Computed values

crystal  symmetry  case  method  remark  result  experiment
Cs₂TeBr₃I₃  R3m, No. 160  -  PBEsol  doubtful  effective mass of electrons 0.33 mₑ  -
InPS₂Te₂  C2, No. 5  (001) plane strained biaxially by -3%  LDA  doubtful: the gap is so narrow that the bands may be inverted  effective mass of electrons 0.35 mₑ  -
Mo6IrPt  Pm-3  -  PBEsol  -  ΔEf -0.1 eV/atom  -
Rh₂CoNiAl₄  P4/mmm, No. 123  -  PET-OMat-S (machine-learned potential)  -  ΔEf -0.8 eV/atom  -
In3AlP2Sb2  R3m  +0.5% uniaxial strain along [11-20]  PBEsol  -  total energy per atom referenced to zero strain 0.066 meV/atom; uniaxial stress (tension positive) 0.230 GPa  -
ordered AlAs₀.₅P₀.₅  P3m1, No. 156  -  HSE06@PBE  -  calculated bandgap 1.9 eV  -
TiNbGe₂Si₂  C2, No. 5  -  LDA  -  DOS near EF (about ±0.2 eV) 0.284 states/eV per atom  -
Er₄MnSb₂  I4/m, No. 87  -  PBE  -  ΔEf -0.5 eV/atom  -
GeSi7  P-43m  -2% uniaxial strain along [111]  GW (G₀W₀@PBE)  -  calculated bandgap 0.7 eV  -
CdZnSi₂O₆  R3, No. 146  -  GW (G₀W₀@PBE)  -  calculated minimum direct band gap 5.122 eV  -
SrPbPI  -  2D form  PBEsol+D3  -  wavenumber of the lowest-lying optical phonon at the Brillouin zone centre (negative if imaginary) 50.63 1/cm  -
dhcp Al  P6₃/mmc, No. 194  (0001) plane strained biaxially by +2%  CHGNet 0.3.0 (machine-learned potential)  -  wavenumber of the lowest-lying optical phonon at the Brillouin zone centre (negative if imaginary) 42.78 1/cm  -
CrWCN  R3m, No. 160  -  AM05  -  magnetization M 0.3 μB/atom  -
Ti₂Nb₂Co₅Ni  P4/mmm, No. 123  -  PBE  -  ΔEf -0.2 eV/atom  -
TiCl4  P2/c  -1.6% biaxial strain in the (001) plane  PBE+D3(BJ)  -  total energy per atom referenced to zero strain 1.497 meV/atom; ⟨σ∥⟩ (tension positive) -0.406 GPa  -
ilmenite-type ZnTiO3  R-3  -  rigid-ion Morse (force field)  -  atomic volume 10 Å3/atom  -
CuTaO₃  Cmcm, No. 63  -  MACE-MPA-0 (machine-learned potential)  -  atomic volume 17 Å3/atom  -
InGaO3  R-3  -0.8% biaxial strain in the (0001) plane  PBEsol  -  atomic volume 11 Å3/atom  unstrained InGaO3 (P63/mmc): volume = 11.42 Å³/atom (diffraction)
Co2As  P4/nmm  -  r2SCAN+rVV10  -  magnetization M 0.4 μB/atom  -
NdAuAl  P6₃/mmc, No. 194  -  MACE-MPA-0 (machine-learned potential)  -  bulk modulus B 71 GPa  -
CoMg₂  P3̄m1, No. 164  -  PET-OMat-S (machine-learned potential)  -  ΔEf 0.2 eV/atom  -
Sn₅MgO₆  Pm, No. 6  -  PBE+D3(BJ)  -  atomic volume 17 Å3/atom  -
CuCl2  -  sheet, +0.5% biaxial strain in its plane  PBE  doubtful  DOS near EF (about ±0.2 eV) 1.041 states/eV per atom  -
Rb₄Fe₃O₆  C2/m, No. 12  -  PBE+U  -  magnetization M 0.0 μB/atom  -